Computed values

Crystal; Symmetry; experiment; Method; Average volume per atom [Å3/atom]
Lu5Si3 (lutetium silicide); No. 193; volume = 22.35 Å³/atom (diffraction); MS2; 21.9
cubic Laves phase ZrCr2; -; volume = 15.65 Å³/atom (diffraction); MS2; 14.8
tetragonal SrC2; -; volume = 19.09 Å³/atom (diffraction); DFT-PBE; 19.3
double perovskite Cs2NaFeCl6; -; volume = 27.64 Å³/atom (300 K, diffraction); hybrid DFT (HSE06); 28.5
In6S7 (indium sulfide); No. 11; volume = 22.86 Å³/atom (diffraction); vdW-DF3-opt2; 23.1
tetragonal TlS; No. 140; volume = 25.76 Å³/atom (diffraction); DFT-PBEsol; 25.3
Cd2Re2O7 (cadmium rhenium oxide); No. 227; volume = 12.13 Å³/atom (diffraction); HSEsol; 11.8
L12 TiRh3; -; volume = 13.96 Å³/atom (diffraction); DFT (r2SCAN); 13.9